Calculated properties

compound; symmetry; case; method; remark; result; experiment
cupromolybdite (Cu₃Mo₂O₉); -; (101) facet; DFT (r2SCAN); -; E_ad (intact H₂, r2SCAN) -0.10 eV; -
Y36NbW5O72; P-1; -; DFT (r2SCAN); -; "density ρ 5.79 g/cm³; ΔE vs. competing phases 6 meV per atom; cohesive energy E_c 7.13 eV/atom; density of states at the Fermi level 0.20 per eV per atom"; -
MgSiF6; R-3; -; r2SCAN+rVV10; -; bulk modulus B 39 GPa; -
ordered Mg₀.₂₅Zn₀.₇₅Te; I-42m; -; DD-r2SCANH with spin-orbit coupling; -; calculated bandgap energy 2.52 eV; Mg0.25Zn0.75Te (alloy, F-43m): band gap 2.4 eV (UV-vis-NIR transmittance)
YTa3N6; P21/m; interstitial H; DFT (r2SCAN); in a cell of 40 atoms; relaxation volume of one H interstitial 2.9 Å3; -
Sc₄SiS₂; R-3m; -; r2SCAN+rVV10; -; "Wulff-averaged surface energy 0.89 J m⁻²; fractional area of the dominant set of symmetry-equivalent faces on the Wulff polyhedron 68 %; flatness of the Wulff construction 1; elongation of the equilibrium morphology 1.11; sphericity Ψ of the equilibrium particle shape 0.83; formation energy E_f of 5 nm NPs -1.224 eV/atom"; -
ZrCo4Al; F-43m; (210) surface; DFT (r2SCAN); -; surface energy per unit area 2.34 J m⁻²; -
Zr5Sb4; P63/mcm; -; DFT (r2SCAN); -; minimum site-exchange energy of two unlike atoms 3.10 eV; -